Computed values

When Ag<sub>2</sub>GeMgTe<sub>4</sub> in P1 is calculated with GGA-PBEsol, the mean atomic volume is 31 Å^3/atom.
When Nb<sub>2</sub>W in P-1 is calculated with PET-MAD-S 1.6 (machine-learned potential), the mean atomic volume is 17 Å^3/atom.
We ran r2SCAN+SOC on C<sub>3</sub>PTa<sub>4</sub> in R-3m and found that its mean atomic volume is 12 Å^3/atom.
We ran r2SCAN meta-GGA on AgCdNaSSe in P3m1 and found that its mean atomic volume is 23 Å^3/atom.
We ran r2SCAN+D3(BJ) on C4H9P7 in P21/m and found that its mean atomic volume is 14 Å^3/atom.
We ran r2SCAN+rVV10 on wurtzite BeO and found that its mean atomic volume is 7 Å^3/atom. Experiment gives BeO (P63mc) a volume of 6.90 Å³/atom (diffraction).
We ran DFT-LDA on B2 RuAl in Pm-3m (+1.6% biaxial strain in the (110) plane) and found that its mean atomic volume is 13 Å^3/atom. Experimentally, unstrained RuAl (Pm-3m) has a volume of 13.39 Å³/atom (diffraction).
We ran GGA-PBEsol on Rh4CuAl5 in P4/mmm (-1.2% biaxial strain in the (001) plane) and found that its mean atomic volume is 13 Å^3/atom.
We ran HISS on Hf3Nb4N7 in C2/m and found that its mean atomic volume is 11 Å^3/atom.
When Ag<sub>6</sub>Co<sub>2</sub>Ti<sub>3</sub>Zr<sub>5</sub> in I4mm (at 10 GPa) is calculated with PET-OMat-S (machine-learned potential), the mean atomic volume is 17 Å^3/atom.
When Fe<sub>2</sub>O<sub>5</sub>SrY in P4/mmm is calculated with r2SCAN+rVV10, the mean atomic volume is 12 Å^3/atom.
We ran PET-OMat-S (machine-learned potential) on Au<sub>6</sub>SnSr<sub>2</sub> in C2/m and found that its mean atomic volume is 24 Å^3/atom.
We ran Tersoff (force field) on ordered Si<sub>0.2</sub>Ge<sub>0.8</sub> in R-3m (-2% biaxial strain in the (11-20) plane) and found that its mean atomic volume is 21 Å^3/atom.
When CN<sub>2</sub>Ti<sub>3</sub>W in Imm2 is calculated with GGA-PBEsol, the mean atomic volume is 11 Å^3/atom.
We ran GGA-PBEsol on Y2AsTe in R-3m and found that its mean atomic volume is 26 Å^3/atom.
We ran r2SCAN meta-GGA on STi in P-6m2 and found that its mean atomic volume is 15 Å^3/atom. Measurements on STi (R-3m) find a volume of 14.86 Å³/atom (diffraction).
When O3-NaO<sub>2</sub>Ti is calculated with CHGNet 0.3.0 (machine-learned potential), the mean atomic volume is 11 Å^3/atom.
When ordered Cd<sub>0.8</sub>Zn<sub>0.2</sub>S in R3m is calculated with r2SCAN meta-GGA, the mean atomic volume is 24 Å^3/atom.
We ran MACE-MPA-0 (machine-learned potential) on GePt<sub>3</sub>SiTi in P-6m2 and found that its mean atomic volume is 15 Å^3/atom.
We ran PET-OMAD-S (machine-learned potential) on Te<sub>3</sub>Y<sub>8</sub> in C2/m (+1% biaxial strain in the (100) plane) and found that its mean atomic volume is 29 Å^3/atom.
When BGa<sub>2</sub>N<sub>4</sub>Sc in R3m is calculated with PET-MAD-S 1.6 (machine-learned potential), the mean atomic volume is 11 Å^3/atom.
When CrGaIrRu in R3m is calculated with GGA-PBEsol, the mean atomic volume is 13 Å^3/atom.
When Al<sub>5</sub>AsGaN<sub>5</sub> in P1 (+2.4% biaxial strain in the (001) plane) is calculated with r2SCAN+D3(BJ)-ATM, the mean atomic volume is 12 Å^3/atom.
We ran PET-OMat-S (machine-learned potential) on Ba<sub>3</sub>CuFe<sub>2</sub>O<sub>8</sub> in Pmmm and found that its mean atomic volume is 14 Å^3/atom.
We ran GGA-PBEsol on CsNbCl6 in F-43m and found that its mean atomic volume is 34 Å^3/atom.
We ran HSE06 hybrid DFT on AgCu<sub>5</sub>Ni in R3m and found that its mean atomic volume is 13 Å^3/atom.
We ran r2SCAN meta-GGA on Ba4Sn3O10 in I4/mmm and found that its mean atomic volume is 15 Å^3/atom.
We ran MS-B86bl on MoTa<sub>7</sub> in R-3m and found that its mean atomic volume is 17 Å^3/atom.
When AgAu in P4/nmm is calculated with PET-MAD-S 1.6 (machine-learned potential), the mean atomic volume is 18 Å^3/atom.
When OSY in C2/m (Cm order with 54% unlike pairs) is calculated with BLYP, the mean atomic volume is 19 Å^3/atom.
When Al<sub>9</sub>NiRu<sub>2</sub>Ti<sub>4</sub> in P4mm (+2% uniaxial strain along [001]) is calculated with GGA-PBEsol, the mean atomic volume is 15 Å^3/atom.
When Mo<sub>3</sub>Ti in R-3m (-1.5% biaxial strain in the (11-20) plane) is calculated with r2SCAN meta-GGA, the mean atomic volume is 15 Å^3/atom.